{"compound": "Sn₃HfS₄Se₄", "space_group": "Pm, No. 6", "method": "r2SCAN+rVV10", "mean distance from the Hf site to its 6 nearest neighbours [Å]": 2.622}
{"compound": "GeSb₂Se₂Te₂", "space_group": "R3̄m, No. 166", "system": "under 2 GPa pressure", "method": "TPSS", "density of states within about 0.2 eV of the Fermi level [states/eV per atom]": 0.459}
{"compound": "V2PdAu", "space_group": "P4/mmm", "method": "r²SCAN", "density [g/cm³]": 11.63, "mean distance to the nearest neighbour [Å]": 2.678, "lattice constant a [Å]": 3.788, "lattice constant c [Å]": 4.035, "mean distance from the Au site to its 12 nearest neighbours [Å]": 2.737}
{"compound": "In₂Sc₂YN₅", "space_group": "C2/c, No. 15", "method": "PBEsol", "electron effective mass [electron masses]": 0.70}
{"compound": "AlIn₂PAs₂", "space_group": "Imm2, No. 44", "method": "PET-OMat-S (machine-learned potential)", "remark": "without LO-TO splitting", "highest zone-center phonon [cm⁻¹]": 365}
{"compound": "Ti4IrCo", "space_group": "P4/mmm", "system": "+3.6% shear strain between [100] and [001]", "method": "r²SCAN", "magnetic moment [μB per atom]": 0.08}
{"compound": "Sc₂S₃", "space_group": "Fddd, No. 70", "method": "r2SCAN+D3(BJ)", "hole mass (harmonic mean over directions) [m_e]": 0.468}
{"compound": "GaV₂C MAX phase", "system": "ε_biax = +2% in the (0001) plane", "method": "HSE06", "density of states within about 0.2 eV of the Fermi level [states/eV per atom]": 0.431, "energy relative to the unstrained cell [meV/atom]": 10.84, "mean in-plane stress, positive in tension [GPa]": 6.678}
{"compound": "RhPt5", "space_group": "P4/mmm", "method": "r2SCAN-L", "remark": "doubtful: it includes the strain energy of another functional's geometry", "formation energy [eV per atom]": 0.00}
{"compound": "ZrTiPd2Si2", "space_group": "R3m", "system": "+2.4% biaxial strain in the (11-20) plane, other dimensions held", "method": "HSE06", "calculated smallest direct gap [eV]": 1.618, "median energy of the optical transitions [eV]": 3.360, "energy relative to the unstrained cell [meV/atom]": 20.97, "mean in-plane stress, positive in tension [GPa]": 7.769}
{"compound": "Sb4SSeTe4", "system": "sheet", "method": "HSE06@PBE", "remark": "doubtful", "electron affinity [eV]": 3.94}
{"compound": "C4S6", "space_group": "P21/c", "method": "PBEsol", "remark": "doubtful: it includes the strain energy of another functional's geometry", "formation energy [eV per atom]": 0.29}
{"compound": "NbTa₅S₈", "space_group": "Pm, No. 6", "system": "under 4.5 GPa pressure", "method": "mBEEF", "density of states within about 0.4 eV of the Fermi level [states/eV per atom]": 0.373}
{"compound": "MnCs₂F₄", "space_group": "I4/mmm, No. 139", "method": "r2SCAN+rVV10", "remark": "not the ground state", "hole mass (harmonic mean over directions) [m_e]": 1.255, "largest spin moment on one atom [μB]": 4.400}
{"compound": "ReLi₂Se₃", "space_group": "R3̄c, No. 167", "method": "r²SCAN", "density of states within about 0.4 eV of the Fermi level [states/eV per atom]": 0.508}
{"compound": "Ni₂Ag₂TeO₆", "space_group": "C2/m, No. 12", "method": "HSE06", "remark": "doubtful: it includes the strain energy of another functional's geometry", "formation energy [eV per atom]": -0.92}
{"compound": "D023 Pd₃Mn", "space_group": "I4/mmm, No. 139", "system": "ε_biax = +1% in the (100) plane", "method": "r²SCAN", "lattice constant c [Å]": 15.76, "density [g/cm³]": 10.33, "mean distance to the nearest neighbour [Å]": 2.754, "shortest distance from Mn to its first shell of neighbours [Å]": 2.745, "longest distance from Mn to its first shell of neighbours [Å]": 2.810, "strain normal to the (100) plane [%]": -1.436, "measured": "unstrained Pd3Mn (I4/mmm): a = 3.913, c = 15.496 Å (diffraction)"}
{"compound": "Ag₂CoLa₄", "space_group": "C2/m, No. 12", "system": "under 8 GPa pressure", "method": "PBEsol", "longest distance from Co to its first shell of neighbours [Å]": 2.521, "change in volume [%]": -15.60}
{"compound": "Al₄PtIr₃", "space_group": "P2/m, No. 10", "method": "MVS", "density of states within about 0.2 eV of the Fermi level [states/eV per atom]": 0.322}
{"compound": "Fe5Si7", "space_group": "I4mm", "system": "-3% biaxial strain in the (001) plane, other dimensions held", "method": "r²SCAN", "calculated band gap [eV]": 0.00}
{"compound": "In4GaSb2As3", "space_group": "Cm", "system": "-0.5% biaxial strain in the (100) plane", "method": "r²SCAN", "energy relative to the unstrained cell [meV/atom]": 0.527, "mean in-plane stress, positive in tension [GPa]": -0.541}
{"compound": "Cd₂BaK₂S₄", "space_group": "C2/m, No. 12", "method": "PBEsol+D3(BJ)", "remark": "doubtful: it includes the strain energy of another functional's geometry", "formation energy [eV per atom]": -1.21}
{"compound": "BiIn₂Sb", "space_group": "P2₁/m, No. 11", "method": "PBEsol", "remark": "doubtful", "density of states within about 0.2 eV of the Fermi level [states/eV per atom]": 0.307}
{"compound": "ScSeF", "space_group": "P6₃mc, No. 186", "method": "PBEsol", "static dielectric constant": 16.4}
{"compound": "NiCuSbS₃", "space_group": "P2₁2₁2₁, No. 19", "system": "+1% biaxial strain in (001), no Poisson relaxation", "method": "r²SCAN", "energy relative to the unstrained cell [meV/atom]": 1.226, "mean in-plane stress, positive in tension [GPa]": 1.203}
{"compound": "Sb₄Te₃", "space_group": "R3̄m, No. 166", "system": "shear strain of +1.8% between the [112̄0] and [0001] directions", "method": "SG4", "energy relative to the unstrained cell [meV/atom]": 1.538, "shear stress [GPa]": 0.904}
{"compound": "C8H16N2O8S2", "space_group": "P-1", "system": "at 2 GPa", "method": "HSE06+D3(BJ)", "calculated smallest direct gap [eV]": 4.587}
{"compound": "Zn₅Cd₂S₇", "space_group": "R3m, No. 160", "method": "r²SCAN", "density [g/cm³]": 4.357, "mean distance to the nearest neighbour [Å]": 2.355, "lattice constant a [Å]": 3.893, "lattice constant c [Å]": 67.60, "mean distance from the S site to its 4 nearest neighbours [Å]": 2.397}
{"compound": "β-TeO₂", "space_group": "Pbca, No. 61", "system": "under 4 GPa pressure", "method": "DD-r2SCANH", "remark": "doubtful: the step to a band edge, which was taken from another method's bands, may not hold here", "calculated band gap [eV]": 3.68, "measured": "TeO2 (Pbca) at ambient pressure: optical gap 3.7 eV (optical absorption)"}
{"compound": "NiVCl₄I₂", "space_group": "C2/m, No. 12", "method": "rVV10", "volume [Å³ per atom]": 26.7}
{"compound": "Ag₂BaGeSSe₃", "space_group": "Cm, No. 8", "method": "r²SCAN", "lattice constant a [Å]": 8.356, "lattice constant b [Å]": 10.04, "lattice constant c [Å]": 6.470, "density [g/cm³]": 5.527, "mean distance to the nearest neighbour [Å]": 2.508, "β of the conventional cell [°]": 129.7}
{"compound": "Pd₁₁Zr₉", "space_group": "I4/m, No. 87", "system": "under 4 GPa pressure", "method": "r²SCAN", "volume [Å³ per atom]": 18.0}